[rev-vdW-DF2] WSeTe (space group Pnnm, No. 58), 2D form, 1 layer: electron affinity = 3.6 eV
[PBEsol] ScCuSi (space group P31m, No. 157), neutral Cu on the Si site (next to 3 Cu and 6 Sc), 27-atom cell: mean radial shift ⟨Δr⟩ of the defect's first neighbours (negative if inward) = 0.016 angstrom, largest displacement of a host atom = 0.091 angstrom
[LDA] MnSnH3 (space group Cmcm, No. 63), 2D form, 2 layers (remark: doubtful): D(E) averaged from about 0.2 eV below to about 0.2 eV above EF = 0.290 states/eV per atom
[PBEsol] NiCu (space group P-6m2, No. 187): enthalpy of formation = 0.0 eV per atom
[PBE] ordered CdS0.6Se0.4 (space group R3m, No. 160): theoretical minimum direct energy gap = 0.637 eV
[r²SCAN+D3(BJ)] BiSbSTe2 (space group R3m, No. 160), 2D form, 1 layer (remark: doubtful): ionization energy = 6.2 eV
[PBE] In3P2Sb (space group C222): G_VRH = 25.58 GPa, modulus of elasticity (Hill average) = 65.47 GPa, Poisson's ratio (Voigt–Reuss–Hill average) = 0.280, empirically estimated Vickers hardness = 3.863 GPa
[PBEsol] SmCd (space group Pm-3m, No. 221): D(E) averaged from about 0.2 eV below to about 0.2 eV above EF = 4.665 states/eV per atom, mean magnitude of the group velocity on the Fermi surface = 0.982 10⁵ m/s, spin polarisation near the Fermi level = 85.34 %, highest spin magnetic moment among all atomic sites = 6.006 Bohr magnetons
[r²SCAN+rVV10] Al3As2Sb (space group P3m1, No. 156), (11-20) surface plane, 6.2 Å film: electron affinity = 5.0 eV
[optB86b-vdW] 1T-hafnium disulfide, 2D form, 2 layers: cleavage energy = 0.4 J m⁻²
[PBE] InGaSSe, sheet: electron affinity = 4.5 eV
[MACE-MPA-0 (machine-learned potential)] Ta2NbN3 (space group Pmm2, No. 25), neutral Ta vacancy (site 3 of 3), 24-atom cell, from the pure elements: defect formation energy = 2.2 eV
[PBEsol] In3Sn (space group Fm-3m): volume per atom = 26 Å³ per atom
[optB88-vdW] Hf2SSe2Te, sheet: electron affinity = 5.0 eV
[HSE06] SrTiO3 (space group P63/mmc): theoretical widest DOS gap near the Fermi level EF = 3.348 eV, theoretical gap between the highest occupied and lowest unoccupied levels = 3.348 eV [experiment: SrTiO3 (cubic perovskite): band gap 3.25 eV (indirect)]
[HSE03] BiScSTe2, 2D form (remark: doubtful): ionization energy = 6.2 eV
[PBE+D3(BJ)] Cu2WS2Se2 (space group P2, No. 3), 2D form, 1 layer: mean NN distance = 2.301 angstrom, height difference Δz between the highest and lowest atoms = 2.913 angstrom, unit-cell edge length a = 5.460 angstrom, lattice parameter b = 5.461 angstrom
[PBE+D3] LiInBr2I2 (space group P2/m, No. 10), 2D form, 1 layer: electron affinity = 5.0 eV
[PBEsol] Sc3S2N (space group Immm, No. 71): enthalpy of formation = -2.0 eV per atom
[PBEsol] C (carbon), substitutional P in a sheet, 1 in 32: ionization energy = 4.4 eV
[HSE06] BaEu3O4 (space group Pm-3m, No. 221): theoretical band gap Eg = 0.6 eV
[PBEsol] Ti2ReB2 (space group P4/mbm, No. 127), neutral Re on the Ti site, 30-atom cell, from the pure elements: defect formation energy = 0.8 eV
[PBE] Ca2F3Cl (space group R3m, No. 160), (11-20) surface plane, 7.8 Å film: surface energy γ = 0.5 J m⁻²
[PBEsol] hexagonal zinc selenide: volume per atom = 22 Å³ per atom [experiment: volume 22.39 Å³/atom (diffraction)]
[PBE+D3(BJ)] TiSnSe4 (space group P2/m): enthalpy of formation = -0.7 eV per atom
[PBE] HfVO4 (space group P2_1/m, No. 11) (remark: doubtful: the gap is so narrow that the bands may be crossed or inverted): theoretical band gap Eg = 0.1 eV
[LDA] Ga2AlAs3 (space group Imm2, No. 44), (010) surface plane, 18.1 Å film (remark: doubtful: it includes the strain energy of another functional's geometry): surface energy γ = 0.8 J m⁻²
[HSE06] Al2CTe (space group R3m, No. 160), (11-20) surface plane, 9.1 Å film: theoretical minimum direct energy gap = 1.262 eV
[LDA (VWN)] Fe3Sn (space group P6_3/mmc, No. 194), (0001) surface plane, 8.5 Å film (remark: doubtful: it includes the strain energy of another functional's geometry): surface energy γ = 1.9 J m⁻²
[HSE06] ordered PbS0.5Se0.5 (space group P4mm, No. 99), (110) surface plane, 9.2 Å film: theoretical band gap Eg = 1.3 eV [experiment: bulk PbS0.5Se0.5 (alloy, Fm-3m): band gap 0.33 eV (300 K)]
[r²SCAN] MnP-type chromium arsenide, (010) surface plane, 3.6 Å film: D(E) averaged from about 0.4 eV below to about 0.4 eV above EF = 0.308 states/eV per atom, spin polarisation near the Fermi level = 88.46 %, highest spin magnetic moment among all atomic sites = 3.302 Bohr magnetons
[PBEsol] CaMnSi (space group P4/nmm): D(E) averaged from about 0.4 eV below to about 0.4 eV above EF = 0.743 states/eV per atom, spin polarisation near the Fermi level = -13.75 %, highest spin magnetic moment among all atomic sites = 1.867 Bohr magnetons [experiment: ordered moment 3.27 μB (powder, for Mn, neutron diffraction)]